Simulation summary

In the lab, Sb2S3 (Pnma) shows a smallest direct gap of 1.72 eV (single crystal, direct, optical absorption). At the HSE06@PBE level, rhombohedral Sb2S3 (antimony trisulfide) [R-3m] shows a calculated minimum direct band gap of 0.557 eV.
At the r2SCAN+D4 level, monoclinic Bi3SbSeTe5 [Pm] shows a calculated minimum direct band gap of 0.431 eV.
When bulk CdS (hexagonal, P63mc) is measured, the band gap is 2.42 eV. According to r²SCAN, the (10-10) surface of greenockite (cadmium sulfide) (thickness t = 10.9 Å) has a calculated minimum direct band gap of 1.831 eV.
In the lab, SiC (F-43m) shows a smallest direct gap of 6.0 eV (3C, 298 K). At the HSE06+D3(BJ) level, 3C-silicon carbide shows a calculated minimum direct band gap of 5.747 eV.
In experiments on bulk CaMgSi (Pnma), the band gap is 0.26 eV (photoemission). At the PBEsol level, the (010) surface of orthorhombic CaMgSi (calcium magnesium silicide) [Pnma] (thickness t = 11.0 Å) (remark: doubtful: the gap is so narrow that the bands may be crossed or inverted) shows a calculated minimum direct band gap of 0.241 eV.
At the HSE06 level, a (001) surface slab of SnGeO4 (film thickness ca. 8 Å, Miller indices {101} in the underlying tetragonal lattice, Se substitution at the outermost O positions) shows a calculated minimum direct band gap of 1.044 eV.
According to HSE06, the (11-20) surface of Sn2GeSi [R3m] (6.4 Å film, hydrogen-capped) has a calculated minimum direct band gap of 2.011 eV.
Measurements on bulk AlH3 (R-3c) find an optical gap of 3.72 eV (powder, UV-vis diffuse reflectance absorption edge). According to HSE06+D3(BJ), γ-aluminum hydride(010) (thickness t = 3.7 Å) has a calculated minimum direct band gap of 4.442 eV.
At the r²SCAN level, trigonal InGa2SbAs2(11-20) [P3m1] (thickness t = 10.7 Å) shows a calculated minimum direct band gap of 0.959 eV.
According to LAK, zinc-blende SiSn(110) (slab thickness 10.6 Å, H-passivated) has a calculated minimum direct band gap of 1.616 eV.
At the rev-vdW-DF2 level, a nanosheet of monoclinic HfPtS2Se2 [Pm] (2L) shows a calculated minimum direct band gap of 0.509 eV.
Experimentally, bulk KI (rocksalt, Fm-3m) has a band gap of 6.0 eV. According to PBE+SOC, CsCl-type potassium iodide(110) (thickness t = 15.4 Å) has a calculated minimum direct band gap of 3.029 eV.
Measurements on TlInS2 (layered, C2/c) find a smallest direct gap of 2.58 eV (10 K, absorption and reflection spectroscopy). At the GLLB-SC level, TlSe-type thallium indium disulfide [I4/mcm] shows a calculated minimum direct band gap of 2.059 eV.
At the PBE+D3(BJ) level, rhombohedral Ga3Al2PAs4(11-20) [R3m] (thickness t = 8.1 Å) shows a calculated minimum direct band gap of 1.587 eV.
According to HSEsol, the (11-20) surface of hexagonal Al2CO (aluminum monoxycarbide) [P-6m2] (thickness t = 5.2 Å) has a calculated minimum direct band gap of 3.434 eV.
Experiment gives bulk HfNCl (R-3m) a smallest direct gap of 4.0 eV (powder, optical spectroscopy). According to PBE+D3(BJ), a nanosheet of FeOCl-type hafnium nitride chloride (1-layer) has a calculated minimum direct band gap of 2.198 eV.
At the HSE06@PBE level, the (11-20) surface of GaAlN2 [R-3m] (8.9 Å film) shows a calculated minimum direct band gap of 1.445 eV.
At the PBEsol level, monoclinic Ca4CTeI2(010) [C2/m] (thickness t = 6.2 Å) (remark: doubtful: the gap is so narrow that the bands may be crossed or inverted) shows a calculated minimum direct band gap of 0.149 eV.
According to HSE06@PBE, the (11-20) surface of PbSnO2 [R3m] (7.6 Å film) has a calculated minimum direct band gap of 2.055 eV.
According to PBE0@PBE, a sheet of WMoS3Se [Cm] (2 layers) has a calculated minimum direct band gap of 2.585 eV.
When bulk InTe (tetragonal TlSe-type, I4/mcm) is measured, the band gap is 0.4 eV (77 K, scanning tunnelling spectroscopy). According to HSEsol, the (010) surface of monoclinic InTe (indium monotelluride) [C2/m] (thickness t = 6.7 Å) (remark: doubtful: the step to a band edge, which was taken from another method's bands, may not hold here) has a calculated minimum direct band gap of 0.757 eV.
At the GLLB-SC level, antifluorite sodium sulfide [Fm-3m] shows a calculated minimum direct band gap of 5.602 eV.
At the optB88-vdW level, kesterite Ag2ZnSiSe4 shows a calculated minimum direct band gap of 0.763 eV.
Experimentally, bulk MgCl2 (R-3m) has a band gap of 9.2 eV. At the LDA (VWN) level, a nanosheet of orthorhombic MgCl2 (magnesium chloride) [Pmma] (3L) shows a calculated minimum direct band gap of 4.157 eV.
As measured, In0.5Ga0.5N (alloy, wurtzite, P63mc) has a band gap of 1.75 eV (film, 295 K, optical absorption). According to PBE0@PBE, the (010) surface of InGaN2 [Pmc21] (17.5 Å film) has a calculated minimum direct band gap of 2.089 eV.
In experiments on bulk ZnTe (F-43m), the band gap is 2.39 eV (2 K). At the PBE0@PBE level, the (110) surface of ZnTe [F-43m] (8.6 Å film) shows a calculated minimum direct band gap of 3.451 eV.
Experimentally, MgZnO2 (alloy, P63mc) has a band gap of 4.5 eV (film). At the PBE+D3 level, trigonal MgZnO2(11-20) [P3m1] (thickness t = 9.9 Å) shows a calculated minimum direct band gap of 2.131 eV.
Measurements on InN (P63mc) find a band gap of 0.7 eV (wurtzite, 298 K, approximate). According to HSE06, InN (indium nitride) has a calculated minimum direct band gap of 0.564 eV.
Experimentally, bulk MgTi2O5 (pseudobrookite, Cmcm) has a band gap of 3.4 eV. At the revTPSS level, the (001) surface of karrooite (magnesium dititanate) [Cmcm] (thickness t = 10.0 Å) shows a calculated minimum direct band gap of 2.787 eV.
According to PBEsol, monoclinic Ge4S3Se5 [C2] has a calculated minimum direct band gap of 1.881 eV.
According to r2SCAN+D3(BJ), trigonal HfSn3S8 [P-3m1] has a calculated minimum direct band gap of 1.018 eV.
Experimentally, bulk AgGaTe2 (chalcopyrite, I-42d) has a band gap of 1.32 eV (direct). According to PBEsol, the (110) surface of AgGaTe2 [I-42d] (8.9 Å film) has a calculated minimum direct band gap of 1.326 eV.